How well do first-principles methods describe Gd6Mg23C (Fm-3m)?

Volume: calculated: r²SCAN 24.15 Å³/atom; PBE+U 24.3 Å³/atom | measured: 24.47 Å³/atom (298 K, diffraction)
Lattice constant a: calculated: PBE+U 14.29 Å | measured: 14.32 Å (298 K, diffraction)